With VASP (PBEsol with hybrid band edges), we obtain for CuGaSe2:Li (N_Li = 10^19 cm⁻³, T_growth = 350 °C, anion share = 1, Cu share = 1) a log10 of the free hole concentration p in cm⁻³ of 16.41, a log10 of the number of compensating elementary charges per cm³ of 18.75 and a solute supersaturation Δμ of -0.329 eV.
With HSE06, we obtain for inverse perovskite lithium strontium hydride a theoretical bandgap of 2.77 eV.
With r²SCAN, we obtain for hexagonal Ni2SbTe2 (P63mc) a magnetic moment per atom of 0.00 μB/atom.
With r²SCAN, we obtain for orthorhombic YPtSi (Pnma) an enthalpy of formation of -1.28 eV atom⁻¹.
With our DFT code (PBEsol), we obtain for the Si supercell with 1 B inserted, 3 Si deleted and a net charge of −1 (structure no. 615006) a net change in energy since the start of -0.96 eV.
Calculations on Na2Sn2Se3 (P-3m1) with r²SCAN+rVV10 yield a magnetic moment per atom of 0.00 μB/atom.
With r²SCAN+rVV10, we obtain for orthorhombic iron(III) oxyfluoride (FeOF) (Pmmn) an exfoliation energy of 28.0 meV Å⁻² and an E_exf (no vdW term) of 10.4 meV Å⁻².
With r²SCAN, we obtain for monoclinic NaZnZr2F11 (C2/m) a magnetic moment per atom of 0.00 μB/atom.
With r²SCAN+rVV10, we obtain for B2 muriate of potash an enthalpy of formation of -2.26 eV atom⁻¹. As measured, KCl (Fm-3m) has a formation enthalpy of -437 kJ/mol, or -2.26 eV/atom (298 K).
Calculations on triclinic ThGe(PO4)2 (P-1) with r²SCAN yield a theoretical min. direct gap of 4.35 eV.
With r²SCAN+rVV10, we obtain for orthorhombic Mo3GaB3 (Cmcm) an enthalpy of formation of -0.44 eV atom⁻¹.
With GGA-PBE, we obtain for cubic Laves phase SrIr2 a crystallographic density Dx of 13.50 g/cc, a decomposition energy ΔEd (compound minus competing phases) of -156 meV atom⁻¹, an atomization energy per atom of 5.68 eV atom⁻¹ and a total DOS at the Fermi energy of 1.25 per eV per atom.
Calculations on tetragonal PtPb2 (I4/mcm) with r²SCAN yield a magnetic moment per atom of 0.00 μB/atom.
Calculations on CeRh3 (Pm-3m) with r²SCAN yield an enthalpy of formation of -0.66 eV atom⁻¹.
Calculations on wurtzite aluminum monophosphide (P63mc) with r²SCAN yield a magnetic moment per atom of 0.00 μB/atom.
With r²SCAN+rVV10, we obtain for rhombohedral LiSbTeO6 (R3) an enthalpy of formation of -1.50 eV atom⁻¹.
With an estimate of Eu²⁺'s light (r²SCAN+U ΔSCF and a learned potential's force constants), we obtain for RbKSiF6 (F-43m) (site: Rb) an estimated Eu²⁺ Stokes shift of 0.19 eV and an estimated FWHM of the Eu²⁺ emission band at 300 K of 170 meV.
With r²SCAN, we obtain for a cubic La2NiCu(210) slab (Fm-3m) (ISPIN = 1) a work function of 2.28 eV.
With r²SCAN, we obtain for tetragonal Sr2DyCu3O6 (P4/mmm) a crystallographic density Dx of 6.31 g/cc and a decomposition energy ΔEd (compound minus competing phases) of 27 meV atom⁻¹.
Calculations on Ru2FeSi (Fm-3m) (double counting: fixed, kelvin: 600) with PBEsol+DMFT at 600 K with a fixed double counting, paramagnetic yield a DMFT gap in the paramagnetic phase of 0.0 eV, a largest long-lived local moment along one axis in paramagnetic DMFT of 2.7 μB and a largest equal-time local moment along one axis in DMFT of 2.88 μB.
With r²SCAN+rVV10, we obtain for ThSiTe (Imm2) an atomic volume of 26.6 A^3/atom.
Calculations on rhombohedral TiV2Fe5Ge2 (R-3m) with r²SCAN yield an enthalpy of formation of -0.18 eV atom⁻¹.
Calculations on tetragonal Ru2ZnSi2 (I4/mmm) with r²SCAN yield an atomic volume of 13.0 A^3/atom.
With r²SCAN, we obtain for monoclinic La4Gd2O9 (C2/m) a maximum atomic magnetic moment μ_max of 6.84 μB, a magnetisation μ0M of 0.00 T and an energy advantage of parallel spin alignment over the best alternative arrangement of -2 meV per magnetic atom.